Simulation summary

rocksalt LiCl (Fm-3m) was studied in r²SCAN+rVV10, where its volume equals 16.4 Å³ per atom. In the lab, it shows a volume of 17.00 Å³/atom (diffraction).